DFT results

strontium titanium oxide (space group R3̄, no. 148)
functional: r2SCAN meta-GGA
volume: 13 Å³/atom
expt.: SrTiO3 (Pm-3m): volume = 11.91 Å³/atom (diffraction)

AuHfIn (space group F4̄3m, no. 216)
functional: DFT (PBEsol)
computed smallest direct gap: 0.763 eV

MoPt₂S₆ (space group C2/m, no. 12)
functional: HSE06 hybrid DFT
remark: doubtful: it includes the strain energy of another functional's geometry
formation energy: -0.4 eV/atom

A15 PdTi₃
functional: r2SCAN meta-GGA
formation energy: -0.4 eV/atom

Ba₂La₂O₂Se₃ (space group C2/m, no. 12)
functional: r²SCAN+D3(BJ)-ATM
remark: doubtful
hole mass (harmonic mean over directions): 0.710 m_e

GaIn₂N₃ (space group P3m1, no. 156)
functional: MACE-MPA-0 (machine-learned potential)
formation energy: -0.1 eV/atom

AuTaZn₂ (space group Fm3̄m, no. 225)
functional: RPA@r²SCAN
formation energy: 0.2 eV/atom

O₈PbRb₂Se₂ (space group R3̄m, no. 166)
functional: r2SCAN meta-GGA
mean electronic relative permittivity: 3.069
long-wavelength refractive index (mean over directions): 1.752
birefringence (extraordinary less ordinary index): -0.092

InPSeSn (space group P3m1, no. 156)
functional: PET-OMAD-S+D3(BJ) (machine-learned potential)
remark: without LO-TO splitting
highest zone-center phonon: 308 cm-1

L10 CuPd (space group P4/mmm, no. 123)
functional: HISS+SOC
remark: without LO-TO splitting
highest zone-center phonon: 211 cm-1

KLa₂NbO₆ (space group C2/m, no. 12), +3% biaxial (010) strain at constant perpendicular cell length
functional: HSE06 hybrid DFT
mean distance to the nearest neighbour: 2.141 Å
shortest distance from La to its first shell of neighbours: 2.343 Å
longest distance from La to its first shell of neighbours: 2.831 Å

Al₂CdSe₆Zn₂ (space group P1, no. 1)
functional: r2SCAN meta-GGA
volume: 25 Å³/atom